L11 PtCu [R-3m] | DFT (r2SCAN) | resistivity temperature coefficient α at 300 K 0.36 % per K | electrical resistivity at 77 K 0.57 uOhm cm | ρ$_{wire}$ (8 nm, 300 K, best of three axes) 8.0 uOhm cm | electronic mean free path λ at T = 300 K weighted by contribution to the current 28 nm | transport relaxation time τ$_{tr}$ (Drude model, 300 K) 28 fs | electronic thermal conductivity from the Wiedemann–Franz law at 300 K 220 W/(m·K)
Mg2ZnWN4 [I-42m], at 300 K | DFT (r2SCAN) | median heat-carrier MFP 190 nm | median v$_g$ of heat-carrying phonons 3.4 km s⁻¹ | thermal-conductivity-weighted median phonon lifetime 51 ps
α-LiAlH$_4$ | DFT (r2SCAN) | c$_v$ at 298 K 2.02 J/(g K)
tetragonal Y$_2$RuAl$_4$Ge$_2$ [I4/mmm] | DFT (r2SCAN) | a-axis plasma energy 3.7 eV | ω$_p$ (E ∥ c) 2.8 eV
Y6Ge3S14 [P3], electrons | HSE06 + spin-orbit coupling | Seebeck coefficient α for a doping density of 1e+18/cm³ at 600 K -662 μV K⁻¹ | Seebeck coefficient α for a doping density of 1e+19/cm³ at 600 K -464 μV K⁻¹ | Seebeck coefficient α for a doping density of 1e+20/cm³ at 600 K -269 μV K⁻¹ | Seebeck coefficient α for a doping density of 1e+21/cm³ at 600 K -97 μV K⁻¹
cubic Sr$_2$NF [Fd-3m] | DFT (r2SCAN) | per-axis rms displacement of Sr atoms from equilibrium at 298 K 0.086 Å | per-axis rms displacement of N atoms from equilibrium at 298 K 0.092 Å | per-axis rms displacement of F atoms from equilibrium at 298 K 0.136 Å
mixed-valence perovskite CsAuI$_3$ | r2SCAN+rVV10 | calculated E$_g$^dir (with SOC) 0.52 eV [experiment: band gap = 1.06 eV (powder, optical absorption edge)]
orthorhombic SrTiSi$_2$O$_7$ [Cmcm], at 300 K | DFT (r2SCAN) | lattice thermal conductivity along the a axis 5.4 W/(m·K) | lattice thermal conductivity κ$_l$ in the b direction 2.2 W/(m·K) | κ$_{lat}$ (c axis) 5.2 W/(m·K)
spinel Y$_2$MgS$_4$ [Fd-3m], CB electrons | HSE06 + spin-orbit coupling | maximum PF/τ at 600 K with a Seebeck coefficient of at least 100 μV/K in magnitude 7.2 ×10¹⁰ W/(m K² s) | maximum PF/τ at 900 K with a Seebeck coefficient of at least 100 μV/K in magnitude 15 ×10¹⁰ W/(m K² s)
HgBr2 [P-3m1], electrons | HSE06 + spin-orbit coupling | Seebeck coefficient α for a doping density of 1e+18/cm³ at 600 K -411 μV K⁻¹ | Seebeck coefficient α for a doping density of 1e+19/cm³ at 600 K -220 μV K⁻¹ | Seebeck coefficient α for a doping density of 1e+20/cm³ at 600 K -75 μV K⁻¹
monoclinic CdZn$_2$S$_3$ [Cc], p-type transport | r2SCAN + spin-orbit coupling | Seebeck coefficient α for a doping density of 1e+18/cm³ at 600 K 691 μV K⁻¹ | Seebeck coefficient α for a doping density of 1e+19/cm³ at 600 K 493 μV K⁻¹ | Seebeck coefficient α for a doping density of 1e+20/cm³ at 600 K 298 μV K⁻¹ | Seebeck coefficient α for a doping density of 1e+21/cm³ at 600 K 123 μV K⁻¹
tetragonal LaBiO$_4$ [I4$_1$/a], CB electrons | HSE06 + spin-orbit coupling | Seebeck coefficient α for a doping density of 1e+18/cm³ at 600 K -496 μV K⁻¹ | Seebeck coefficient α for a doping density of 1e+19/cm³ at 600 K -301 μV K⁻¹ | Seebeck coefficient α for a doping density of 1e+20/cm³ at 600 K -127 μV K⁻¹
rhombohedral Sr$_3$Ca$_5$Te$_8$ [R-3m] | r2SCAN+rVV10 | volume per atom 33.8 A^3/atom
tetragonal LaAg$_5$F$_8$ [I-4m2] | DFT (r2SCAN) | n (E ⊥ c) 1.817 | refractive index for light polarized along the c axis 1.811
hexagonal Hf$_5$Si$_3$ [P6$_3$/mcm], at 600 K | DFT (r2SCAN) | median velocity of phonons carrying heat along the best-conducting direction 2.2 km s⁻¹ | median lifetime of phonons carrying heat along the best-conducting direction 20 ps
Mg(HSeO3)2 [P21/c] | hybrid DFT (HSE06) | high-frequency dielectric constant ε$_∞$ 2.83 | refractive index (RI) 1.68 | Δn 0.076 | reflectance R (hν < E$_g$) 0.065 | electronic polarisability 12.0 Å³ per formula unit